Computed values

At the DD-r²SCANH with spin-orbit coupling level, Ca<sub>2</sub>IClF<sub>2</sub> [P4mm, #99] shows a theoretical bandgap energy of 6.43 eV. According to r²SCAN, AsPSe<sub>3</sub> [P3, #143] has a theoretical bandgap energy of 1.17 eV. At the r²SCAN level, trisodium borate [P2<sub>1</sub>/c, #14] shows a theoretical bandgap energy of 3.80 eV. According to HSE, CaGeI<sub>4</sub> [Pmma, #51] has a theoretical bandgap energy of 1.60 eV. According to r²SCAN+rVV10, rubidium difluoroiodate [P2<sub>1</sub>, #4] has a theoretical bandgap energy of 3.94 eV. At the GW (G₀W₀@r²SCAN) level, germanium(II) sulfide [P6<sub>3</sub>mc, #186] shows a theoretical bandgap energy of 3.12 eV. Experimentally, GeS (orthorhombic) has a band gap of 1.6 eV (indirect). According to HSE, VAlSr<sub>2</sub>O<sub>6</sub> [Fm-3m, #225] has a theoretical bandgap energy of 2.58 eV. At the HSE level, TaSnKS<sub>5</sub> [P1, #1] shows a theoretical bandgap energy of 2.27 eV. According to r²SCAN+D4, BSeBr [P2<sub>1</sub>, #4] has a theoretical bandgap energy of 2.03 eV. According to HSE, ordered WSe<sub>1.5</sub>S<sub>0.5</sub> [P-6m2, #187] has a theoretical bandgap energy of 1.18 eV. At the GW (G₀W₀@r²SCAN) level, 1T-zirconium(IV) sulfide [P-3m1, #164] (start: r²SCAN) shows a theoretical bandgap energy of 2.15 eV. In experiments on it, the band gap is 1.7 eV (1T). According to r²SCAN, NaMg3In2 [P4/mmm] has a theoretical bandgap energy of 0.00 eV. At the HSE level, RbIrSeS [P3m1] shows a theoretical bandgap energy of 2.18 eV. According to r²SCAN, SrCd4 [Imma] has a theoretical bandgap energy of 0.00 eV. At the r²SCAN level, Mg2WRe2O12 [C2/c] shows a theoretical bandgap energy of 3.47 eV. At the HSE level, WLi<sub>3</sub>O<sub>3</sub>N [P6<sub>3</sub>mc, #186] shows a theoretical bandgap energy of 5.75 eV. At the HSE level, Mg<sub>2</sub>SrN<sub>2</sub> [P-3m1, #164] shows a theoretical bandgap energy of 2.96 eV. According to GW (G₀W₀@r²SCAN), Zn<sub>2</sub>HgS<sub>3</sub> [Cmc2<sub>1</sub>, #36] has a theoretical bandgap energy of 2.39 eV. According to HSE, Ca<sub>3</sub>CoC<sub>3</sub>N<sub>3</sub> [R-3c, #167] has a theoretical bandgap energy of 0.58 eV. According to r²SCAN, sodium lanthanum oxide [Fd-3m, #227] has a theoretical bandgap energy of 4.23 eV. According to vdW-DF3-opt2, calcium monohydride [P4/nmm, #129] has a theoretical bandgap energy of 0.00 eV. At the HSE level, ordered Ba<sub>0.9375</sub>Sr<sub>0.0625</sub>TiO<sub>3</sub> [Cm, #8] shows a theoretical bandgap energy of 3.69 eV. At the r²SCAN+rVV10 level, Ga<sub>2</sub>KI<sub>3</sub>Br<sub>4</sub> [P1, #1] shows a theoretical bandgap energy of 3.29 eV. According to HSE, BiLiRb<sub>4</sub>Se [R3m, #160] has a theoretical bandgap energy of 0.41 eV. According to GW (G₀W₀@r²SCAN), orthorhombic CaHfO3 [Pnma] has a theoretical bandgap energy of 6.88 eV. According to HSE06+D3, MgScAsSe [P4/mmm, #123] has a theoretical bandgap energy of 0.00 eV. According to r²SCAN+rVV10, β-strontium imide has a theoretical bandgap energy of 2.33 eV. At the HSE level, tin diiodide [Pnma, #62] shows a theoretical bandgap energy of 2.68 eV. In experiments on SnI2 (C2/m), the optical gap is 2.57 eV (the direct exciton band, at 13 K, by polarised reflectivity, on a single crystal). According to r²SCAN+rVV10, SnBiLiI<sub>6</sub> [P312, #149] has a theoretical bandgap energy of 1.43 eV. At the HSE level, rubidium hexaiodoplatinate(IV) [Fm-3m, #225] shows a theoretical bandgap energy of 1.03 eV. Measurements on it find a band gap of 1.33 eV (powder). According to r²SCAN, ScTaN2 [I41/amd] has a theoretical bandgap energy of 0.00 eV. According to an optimally tuned hybrid with spin-orbit coupling, HgCsCl<sub>3</sub> [P4/mbm, #127] has a theoretical bandgap energy of 2.49 eV.